Simulation summary

With PBE+U, we obtain for CrSnO4 (P2_1/c, #14) a lattice parameter a of 6.853 Å, a length of lattice vector b of 7.825 Å, a lattice parameter c of 8.663 Å and a β angle of the conventional unit cell of 125.7 deg. With PBE+D3(BJ), we obtain for Sb2S3 (R-3m, #166) (-0.75% biaxial strain parallel to (0001)) a lattice parameter a of 3.850 Å, a lattice parameter c of 27.37 Å, a ρ_calc of 4.816 g/cm^3, a ⟨d_NN⟩ of 2.699 Å, a shortest center-to-vertex distance in the Sb coordination polyhedron of 2.657 Å and a distance from antimony to the furthest atom in its first coordination sphere of 2.863 Å. In the lab, unstrained Sb2S3 (black, Pnma) shows a density of 4.6 g/cm³ (298 K). Calculations on TiPtSi (Pnma, #62) with PBEsol yield a lattice parameter a of 6.302 Å, a length of lattice vector b of 3.780 Å, a lattice parameter c of 7.326 Å, a ρ_calc of 10.32 g/cm^3, a ⟨d_NN⟩ of 2.463 Å and a shortest center-to-vertex distance in the Ti coordination polyhedron of 2.625 Å. When it is measured, a = 6.335, b = 3.801, c = 7.336 Å (powder XRD, on the paper's own axes). Calculations on Sn2Ge2SSe3 (Pm, #6) (-2.4% strain applied along the [100] axis) with rev-vdW-DF2 yield a lattice parameter a of 4.262 Å, a length of lattice vector b of 4.058 Å, a lattice parameter c of 11.41 Å, a ρ_calc of 5.483 g/cm^3, a ⟨d_NN⟩ of 2.609 Å and a shortest center-to-vertex distance in the Ge coordination polyhedron of 2.435 Å.